Simulation summary

In2TeSe in Cm, no. 8 by rev-vdW-DF2 => mean atomic volume 33.1 Å³/atom
Cs2SnBr3Cl3 in Fmm2 by rSCAN => mean atomic volume 34.3 Å³/atom
YAuZn4 in P6/mmm, no. 191 by PET-OMAD-S (machine-learned potential) => mean atomic volume 16.8 Å³/atom
beta-Sn in I41/amd, no. 141 by PET-MAD-S 1.6 (machine-learned potential) => mean atomic volume 27.6 Å³/atom [experiment: volume 27.05 Å³/atom (diffraction)]
Pb2SeS in P4/mmm, no. 123 by DFT-PBE => mean atomic volume 28.7 Å³/atom
Cs2AgGaF6 in Fm-3m, no. 225 by CHGNet 0.3.0 (machine-learned potential) => mean atomic volume 18.1 Å³/atom
Fe2VSe4 in C2/m by rev-vdW-DF2 => mean atomic volume 18.6 Å³/atom
InGaAs2 in P3m1, no. 156 by DFT-r2SCAN => mean atomic volume 25.6 Å³/atom
MoSSe in Cm, no. 8 by PET-OMat-S+D3(BJ) (machine-learned potential) => mean atomic volume 18.6 Å³/atom
corundum (Al2O3) by PBEsol+D3 => mean atomic volume 8.6 Å³/atom [experiment: volume 8.48 Å³/atom (diffraction)]
rock salt HgS by DFT-PBEsol => mean atomic volume 20.4 Å³/atom [experiment: HgS (F-43m): volume 25.05 Å³/atom (diffraction)]
Cd4Te3Se in P-43m by DFT-PBE => mean atomic volume 34.2 Å³/atom
InAlSe3 in R32 by PET-OMat-S+D3(BJ) (machine-learned potential) => mean atomic volume 23.0 Å³/atom
CuInTe2 in I-42d by PET-OMat-S (machine-learned potential) => mean atomic volume 31.2 Å³/atom [experiment: volume 29.33 Å³/atom (diffraction)]
CaF2-type CoSi2 by PET-MAD-S 1.6 (machine-learned potential) => mean atomic volume 12.5 Å³/atom [experiment: volume 12.87 Å³/atom (diffraction)]
Si5C3 in P-43m, no. 215 by r2SCAN+rVV10 => mean atomic volume 12.5 Å³/atom
L10 AuCu in P4/mmm, no. 123 by EAM (force field) (remark: doubtful: it relaxed to a cell whose proportions differ from the given one's by over 8%) => mean atomic volume 14.1 Å³/atom [experiment: volume 14.39 Å³/atom (diffraction)]
Si2GeC in P-4m2, no. 115 by MS2 => mean atomic volume 15.1 Å³/atom
Sc2GaAlO6 in R3, no. 146 by DFT-PBE => mean atomic volume 10.6 Å³/atom
Mg3Zn2HgO6 in C2 by DFT-PBEsol => mean atomic volume 12.6 Å³/atom
Mn3Fe3GaP in P-4m2, no. 115 by DFT-PBEsol => mean atomic volume 11.2 Å³/atom
Ge4Te3S in R3m, no. 160 by MACE-MPA-0 (machine-learned potential) => mean atomic volume 26.7 Å³/atom
Cd3SSeTe in P3m1 by PET-MAD-S 1.6+D3(BJ) (machine-learned potential) => mean atomic volume 29.1 Å³/atom
In3GaO6 in R3 by SevenNet-l3i5+D3(BJ) (machine-learned potential) => mean atomic volume 12.2 Å³/atom